Computed values

When cubic perovskite SrTiO3 (on the lattice of BaTiO3) is calculated with PBE+SOC, the calculated energy band gap is 1.62 eV. Experiment gives unstrained SrTiO3 (Pm-3m) a band gap of 3.2 eV (298 K).
We ran PBEsol on Bi2O2S in I4/mmm and found that its calculated energy band gap is 0.76 eV.
We ran HSE06 on CdSnO3 in R32 (+3% biaxial strain in the (0001) plane, other dimensions held) and found that its calculated energy band gap is 1.78 eV. When unstrained CdSnO3 (perovskite) is measured, the band gap is 3.0 eV.
We ran PBE+D3(BJ) on W4SSe7 in Cm (-1.5% uniaxial strain along [100]) and found that its calculated energy band gap is 0.77 eV.
When zinc blende ZnS (-1% biaxial strain in the (111) plane) is calculated with GW (G₀W₀@LDA), the calculated energy band gap is 3.19 eV. In the lab, unstrained ZnS (zincblende, F-43m) shows a band gap of 3.68 eV (300 K).
When SiO2 in R32 is calculated with PBE, the calculated energy band gap is 5.56 eV. When SiO2 (quartz, P3121) is measured, the band gap is 9.3 eV (single crystal, 298 K, indirect).
We ran optB88-vdW on Cs2CaSnBr6 in P4/mmm (at 0.5 GPa) and found that its calculated energy band gap is 1.32 eV.
When YAlB2N4 in P3m1 is calculated with LDA, the calculated energy band gap is 0.00 eV.
When In3SbBi2 in Pmm2 (+2% biaxial strain in the (001) plane, other dimensions held) is calculated with PBE+D3, the calculated energy band gap is 0.00 eV.
We ran PBE0@PBE on WMo3S8 in P-6m2 and found that its calculated energy band gap is 2.04 eV.
We ran PBE on RbCuMnS2 in I-4m2 (-4.5% biaxial strain in the (001) plane) and found that its calculated energy band gap is 0.32 eV.
When a 2D form of RuO2 is calculated with r2SCAN+rVV10, the calculated energy band gap is 0.00 eV.
When WMoTe4 in P-6m2 (at 4.5 GPa) is calculated with r2SCAN+rVV10, the calculated energy band gap is 0.66 eV.
We ran PBE on PbCd2F6 in I4/mmm (-1.5% biaxial strain in the (001) plane) and found that its calculated energy band gap is 2.66 eV.
We ran PBEsol on In2CTe in R-3m (at 1.5 GPa) and found that its calculated energy band gap is 0.00 eV.
We ran AM05 on Ni3Cu3InSn in Pmm2 and found that its calculated energy band gap is 0.00 eV.
We ran PBEsol on YVO4 in I41/amd (+3% uniaxial strain along [110]) and found that its calculated energy band gap is 2.89 eV. In the lab, unstrained YVO4 (I41/amd) shows a band gap of 3.7 eV (phosphor host, Eu activated).
We ran WC on Fe2PtNi in Pmm2 and found that its calculated energy band gap is 0.00 eV.
When vacancy-ordered double perovskite Rb2TeCl6 in Fm-3m is calculated with HSE06@PBE, the calculated energy band gap is 3.28 eV. In the lab, it shows an optical gap of 2.38 eV (300 K, diffuse reflectance).
When Li2MnCl4 in Fmmm (+3% biaxial strain in the (001) plane, other dimensions held) is calculated with PBE, the calculated energy band gap is 2.43 eV.
We ran PBE on NaLiHg in P-6m2 (on the lattice of NaAuHg) and found that its calculated energy band gap is 0.00 eV.
When YInAlGaO6 in R3 (+0.5% biaxial strain in the (0001) plane) is calculated with HSE06@PBE, the calculated energy band gap is 4.39 eV.
When TiCoAgAl in P4mm (-3.6% biaxial strain in the (001) plane) is calculated with PBEsol, the calculated energy band gap is 0.00 eV.
We ran GW (G₀W₀@LDA) on cubic CsGeCl3 and found that its calculated energy band gap is 1.87 eV.
When Mo2PS2 in R-3m is calculated with PBE, the calculated energy band gap is 0.00 eV.
When ZrSn2PtTe8 in C2/m is calculated with HSEsol, the calculated energy band gap is 0.00 eV.
When Ba3HfSn2O9 in Pmmm (on the lattice of Ba3HfTi2O9) is calculated with PW91, the calculated energy band gap is 2.01 eV.
We ran HSE06 on ZnAl2HfO6 in P-3m1 and found that its calculated energy band gap is 2.62 eV.
We ran LDA+U on BiFeO3 in R3c (+1% biaxial strain in the (0001) plane) (remark: not the ground state) and found that its calculated energy band gap is 0.68 eV.
We ran PBE0 on Cd2SeTe in P3m1 and found that its calculated energy band gap is 1.45 eV.
When LuYSc2O6 in R32 (on the lattice of LaYSc2O6) is calculated with HSE06, the calculated energy band gap is 4.98 eV.
We ran r2SCAN+rVV10 on Ge2SSe in Pm and found that its calculated energy band gap is 1.17 eV. In the lab, Ge2SSe (alloy, Pnma) shows a band gap of 1.28 eV (optical absorption).